Computed values

ScHfRuCo (P4mm), (110) surface, 6.7 Å film | PBEsol | surface energy 2.30 J/m²
Sn5Se5S (C2/m), (010) surface, 8.7 Å film | HSE06 | density of states within about 0.2 eV of the Fermi level 0.246 states/eV per atom
intermetallic Mg₅HfAu₆ (P-1, no. 2), neutral Hf on the Mg site (Hf_Mg) (site 1 of 3), 24-atom host supercell | BEEF-vdW | density of states within about 0.4 eV of the Fermi level 0.453 states/eV per atom
Sb₂ScBiSe₃Te₃ (Pm, no. 6) | rev-vdW-DF2 | energy of mixing from Sb2Sc2Se3Te3 and Sb2Bi2Se3Te3 in the R3m structure 3.513 meV/atom
RbKMnF6 (F-43m) | r2SCAN+rVV10 | net moment 0.33 μB per atom
La3Ni8Sn (Cm), neutral Ni vacancy (site 4 of 4), 36-atom cell, from the pure elements | LDA (remark: doubtful: it includes the strain energy of another functional's geometry) | defect formation energy 1.14 eV
NiAg2Al5 (R3m), (11-20) surface, 7.1 Å film | r²SCAN (remark: doubtful: the cells may differ in a second way, such as a distortion that only some of them made, so their differences needn't come from the stated change) | density of states within about 0.2 eV of the Fermi level 0.536 states/eV per atom
Hf3Zr5N8 (P-1), C substituting for N (site 2 of 4), 1 in 16 | PBEsol | density of states within about 0.4 eV of the Fermi level 0.298 states/eV per atom
Cs₂Rh₂NiS₄ (cesium rhodium nickel sulfide), thin film exposing the (110) face, approximately 8 Å thick, indexed in the ordered unit cell, with Te on the outermost S sites | PBEsol | density of states within about 0.2 eV of the Fermi level 0.842 states/eV per atom | largest spin moment on one atom 0.465 μB
Zr2WSi2 (P4/mbm), neutral Zr vacancy, 30-atom cell, from the pure elements | PET-OMAD-S (machine-learned potential) | defect formation energy 4.20 eV
La₃Y₂Se₆ (lanthanum yttrium selenide) (C2/m, no. 12), S-on-Se substitution (S_Se) (next to 3 Y), sublattice concentration 1/18 | r2SCAN+D3(BJ) | density of states within about 0.4 eV of the Fermi level 0.329 states/eV per atom
Mg₂Zn₂Se₃Te (Cm, no. 8) | MACE-MPA-0 (machine-learned potential) | bulk modulus 47 GPa
CuMnZrS₄ (copper manganese zirconium sulfide) (Imma, no. 74), neutral Cu on the Zr site (Cu_Zr), vs. pure elements, 28 atoms/cell | PBEsol | defect formation energy 4.26 eV
Sc4FeCo3 (I4/mmm), (100) surface, 4.3 Å film | PBEsol+SOC (remark: doubtful: it includes the strain energy of another functional's geometry) | surface energy 1.73 J/m²
chalcopyrite AgGaS2 (I-42d) | HSE06@PBE | calculated band gap 2.17 eV [measured: band gap = 2.7 eV (chalcopyrite, 298 K)]
B2 IrAl (Pm-3m), V substituting for Ir, 1 in 16 | r2SCAN+rVV10 | density of states within about 0.4 eV of the Fermi level 0.193 states/eV per atom | spin polarisation near the Fermi level -5.09 % | net spin moment of the cell 2.998 μB | largest spin moment on one atom 2.302 μB
LaAuBi2 (P4/nmm), Ni substituting for Au, 1 in 8 | r²SCAN | substitution energy 0.78 eV
TaWS₂Se₂, isolated sheet | r²SCAN (remark: doubtful) | work function 5.86 eV
Mg2LaSnGe (I4mm), (100) surface, 8.8 Å film | HSE06 | work function 3.67 eV
ScMn2Al5 (I4/mmm), neutral Al-on-Sc antisite, 32-atom cell | LDA (VWN) | density of states within about 0.4 eV of the Fermi level 0.578 states/eV per atom | spin polarisation near the Fermi level -18.68 % | net spin moment of the cell 18.55 μB | largest spin moment on one atom 2.382 μB
Ag2CdSiS4 (Pmn21), Cu substituting for Cd, 1 in 4 | DSH | calculated widest gap near the Fermi level 2.386 eV | calculated gap between filled and empty levels 0.000 eV [measured: undoped Ag2CdSiS4 (Pmn21): band gap = 2.56 eV (powder, diffuse reflectance)]
Cu₃VSTe₃ (R3m, no. 160) | r²SCAN | elastic constant C33 59.71 GPa | elastic constant C44 21.35 GPa | Poisson's ratio (Hill average) 0.247 | longitudinal speed of sound in a polycrystal 3.487 km/s | transverse speed of sound in a polycrystal 2.020 km/s | elastic Debye temperature 231.0 K
intermetallic La₂CuGa₄Al₃ (P-4m2, no. 115), neutral La vacancy (V_La), vs. pure elements, 30 atoms/cell | r2SCAN+rVV10 (remark: doubtful: it includes the strain energy of another functional's geometry) | defect formation energy 3.95 eV
chalcopyrite ZnSnN2 (I-42d), (110) surface, 5.0 Å film | HSE12 | calculated smallest direct gap 1.891 eV
intermetallic MgZrIrIn (F-43m, no. 216) | PBEsol (remark: without LO-TO splitting) | top optical phonon 294 cm⁻¹
cubic antiperovskite Na₃TeH, As-on-Te substitution (As_Te), sublattice concentration 1/8 | HSE06 | net spin moment of the cell 1 μB
UAsSb (P4/nmm, no. 129), neutral Sb vacancy (V_Sb), vs. pure elements, 24 atoms/cell | PBEsol | defect formation energy 1.19 eV
intermetallic Ti₃MoCu₂ (P4/mmm, no. 123), (110)-oriented surface, thickness t = 4.4 Å | LDA (remark: doubtful: it includes the strain energy of another functional's geometry) | surface energy 2.20 J/m²
MgFe2 (P63/mmc), neutral Mg vacancy, 36-atom cell | PBEsol | density of states within about 0.4 eV of the Fermi level 1.025 states/eV per atom | spin polarisation near the Fermi level -10.21 % | net spin moment of the cell 39.48 μB | largest spin moment on one atom 1.837 μB
intermetallic Sc₂Co₃Ga (R-3m, no. 166), Ti-on-Sc substitution (Ti_Sc), sublattice concentration 1/8 | PBEsol | lattice constant a 4.953 Å | lattice constant c 11.41 Å | mean distance from the doped site to its 16 nearest neighbours 2.843 Å | change in volume per atom -1.071 %
intermetallic Ti₃Pd₅ (P4/mmm, no. 123), In-on-Ti substitution (In_Ti) (next to 9 Pd and 5 Ti), 16.7% In doping | r²SCAN | lattice constant a 3.275 Å | lattice constant c 11.60 Å | mean distance from the doped site to its 14 nearest neighbours 2.943 Å | change in volume per atom 1.281 %
BaMn2PAs (I4mm), Al substituting for Mn, 1 in 10 | r2SCAN+rVV10 (remark: doubtful: the cells may be in different spin or electronic states, so their differences needn't come from the stated change) | density of states within about 0.4 eV of the Fermi level 0.510 states/eV per atom